Calculated properties

- La2Co3 [Cmce], +1% biaxial strain in the (001) plane: DFT-PBEsol theoretical electronic band gap 0.00 eV
- VZrS2Te2 [P-6m2]: DFT-HSE06 theoretical electronic band gap 0.00 eV
- Rb₂AgPO₄ [P2₁/m], under 3 GPa: PBE0@PBE theoretical electronic band gap 4.96 eV
- GaPO4 [C2221], -1.6% uniaxial strain along [010]: B3LYP theoretical electronic band gap 6.77 eV; vs experiment: unstrained GaPO4 (P3121): band gap 7.1 eV
- In₄AlP₃As₂ [R3m], (0001) plane strained biaxially by -1.6%: r2SCAN+rVV10 theoretical electronic band gap 0.69 eV
- MgSnN₂ (magnesium tin nitride) [R3m], (112̄0) plane strained biaxially by +3%: HSEsol theoretical electronic band gap 0.36 eV; vs experiment: unstrained MgSnN2 (alloy, Fm-3m): band gap 2.3 eV
- CrCl3, sheet: rSCAN theoretical electronic band gap 2.47 eV
- AlBAs₂ [R3m]: DFT-PBEsol theoretical electronic band gap 0.34 eV